Calculated properties

## Mn₂Co₃Au₃ (P4̄m2, No. 115)
r2SCAN results
density of states within about 0.2 eV of the Fermi energy: 0.522 states/eV per atom
spin polarization P close to the Fermi level: -51.35 %
highest spin moment of any atom: 3.856 Bohr magnetons

## Ti2NbN3 (P-3m1), +2.4% biaxial strain in the (0001) plane
LDA results
density of states within about 0.2 eV of the Fermi energy: 0.483 states/eV per atom

## face-centered cubic Rh
AM05 results
density of states within about 0.2 eV of the Fermi energy: 1.408 states/eV per atom
average Fermi velocity: 5.752 10⁵ m/s
direction-averaged Drude plasma frequency: 9.807 eV
directionally averaged resistivity–mean free path product: 3.296 10⁻¹⁶ Ω m²
expt.: plasma energy = 5.19 eV (from infrared Drude fit, optical); Rh (Fm-3m): product of resistivity and mean free path = 4.5 10⁻¹⁶ Ω m² (film, by Fuchs' model, Fuchs-Sondheimer fit of resistivity against thickness)

## VPtSi (F4̄3m, No. 216)
PBE results
density of states within about 0.2 eV of the Fermi energy: 0.810 states/eV per atom
average Fermi velocity: 1.593 10⁵ m/s
spin polarization P close to the Fermi level: 98.54 %
highest spin moment of any atom: 0.984 Bohr magnetons

## PdCuPtSn (F4̄3m, No. 216)
rSCAN results
density of states within about 0.2 eV of the Fermi energy: 0.387 states/eV per atom
average Fermi velocity: 9.081 10⁵ m/s

## ZrTiN2 (P4/mmm), -0.5% uniaxial strain along [001]
PBEsol results
density of states within about 0.2 eV of the Fermi energy: 0.397 states/eV per atom
average Fermi velocity: 7.640 10⁵ m/s
E_strained − E_unstrained: 0.582 meV atom⁻¹
tension-positive uniaxial stress: -3.021 GPa

## Ge₅Si₃C₂ (R3m, No. 160), (0001) plane strained biaxially by +1.5%
PBE results
density of states within about 0.2 eV of the Fermi energy: 0.100 states/eV per atom

## Sc₂PdIn (F4̄3m, No. 216)
r2SCAN results
remark: doubtful: a missing or small moment may come from starting with too little spin, or none
density of states within about 0.2 eV of the Fermi energy: 1.633 states/eV per atom
average Fermi velocity: 0.984 10⁵ m/s

## Li2CdSnSi2 (R3m), on the lattice of Li2CdSnGe2
LDA results
density of states within about 0.2 eV of the Fermi energy: 0.179 states/eV per atom

## Co3Ni3Cu2 (Pmm2)
WC results
density of states within about 0.2 eV of the Fermi energy: 1.067 states/eV per atom
spin polarization P close to the Fermi level: -66.99 %
highest spin moment of any atom: 1.677 Bohr magnetons

## MgCu4S4Se (R3m)
PW91 results
density of states within about 0.2 eV of the Fermi energy: 0.809 states/eV per atom

## SmNiFeSn₂ (I4̄m2, No. 119), at 2 GPa
PBEsol results
density of states within about 0.2 eV of the Fermi energy: 2.575 states/eV per atom
spin polarization P close to the Fermi level: 61.21 %
highest spin moment of any atom: 5.429 Bohr magnetons

## BiGaAsSb (R3m, No. 160)
LDA results
density of states within about 0.2 eV of the Fermi energy: 0.541 states/eV per atom

## Hf₂GeSn (P3m1, No. 156)
PBEsol results
density of states within about 0.2 eV of the Fermi energy: 0.832 states/eV per atom
average Fermi velocity: 4.888 10⁵ m/s

## Sn₂S₃Se (P3m1, No. 156)
PBE results
density of states within about 0.2 eV of the Fermi energy: 0.363 states/eV per atom

## Heusler TiCo2Sn (Fm-3m)
PBE results
remark: doubtful
density of states within about 0.2 eV of the Fermi energy: 0.300 states/eV per atom